Calculated properties

- LaYRhNi (Amm2, No. 38): DFT-r2SCAN volume per atom 21.8 Å^3/atom
- rock-salt TiC (Fm-3m, No. 225), +0.5% uniaxial strain along [110]: TPSS volume per atom 10.2 Å^3/atom [experimental value: unstrained TiC (Fm-3m): volume = 10.13 Å³/atom (diffraction)]
- Sc7Ti (P-6m2, No. 187): DFT-r2SCAN volume per atom 23.8 Å^3/atom
- RbPSe3 (Immm, No. 71): DFT-HSE06 volume per atom 33.5 Å^3/atom [experimental value: RbPSe3 (P3121): volume = 29.22 Å³/atom (100 K, diffraction)]
- Nb9Fe2Ru (C2/m, No. 12), +2% biaxial strain in the (001) plane: SevenNet-0 (machine-learned potential) volume per atom 17.0 Å^3/atom
- BaMgGa3 (I-4m2, No. 119): mBEEF volume per atom 23.8 Å^3/atom
- Ge5Si (I-4m2): DFT-PBEsol volume per atom 22.3 Å^3/atom
- rock-salt PbTe: r²SCAN+rVV10 volume per atom 34.3 Å^3/atom [experimental value: volume = 33.36 Å³/atom (120 K, diffraction)]
- Hf2Nb3Pt (R-3m): DFT-r2SCAN volume per atom 19.0 Å^3/atom
- HfZrO4 (Cmmm, No. 65), at 3 GPa: DFT-PBEsol volume per atom 12.4 Å^3/atom
- Mo6GaSi (Pm-3, No. 200): DFT-r2SCAN volume per atom 14.8 Å^3/atom
- Al5N4As (I-4m2, No. 119): N12 volume per atom 11.9 Å^3/atom
- Ga3AlP4 (R3m, No. 160), -2.4% uniaxial strain along [0001]: PET-MAD-S 1.6 (machine-learned potential) volume per atom 20.0 Å^3/atom
- VCu (Pm-3m, No. 221): DFT-r2SCAN volume per atom 12.6 Å^3/atom
- CoAlGe (P4/nmm): DFT-HSE06 volume per atom 14.2 Å^3/atom
- Rh2Al2Sn (P-3m1): r²SCAN+SOC volume per atom 16.7 Å^3/atom
- Sc3N2 (P-3m1): DFT (LDA) volume per atom 13.4 Å^3/atom
- PtNiGeSi (Pmn21, No. 31): optB86b-vdW volume per atom 14.5 Å^3/atom
- LaYSeS (R3m, No. 160): MS2 volume per atom 24.3 Å^3/atom
- half-Heusler CuMgBi (F-43m), at 3 GPa: HISS volume per atom 20.6 Å^3/atom
- GeSi5 (Imm2, No. 44): DFT-r2SCAN volume per atom 20.5 Å^3/atom
- Cd2HgZnTe2SeS (Pmm2, No. 25): Stillinger-Weber (force field) volume per atom 28.5 Å^3/atom
- BaZnGe (Cmcm): r²SCAN+rVV10 volume per atom 27.2 Å^3/atom [experimental value: BaZnGe (P63/mmc): volume = 27.68 Å³/atom (diffraction)]
- Al3NP2 (Imm2, No. 44): DFT (LDA) volume per atom 16.1 Å^3/atom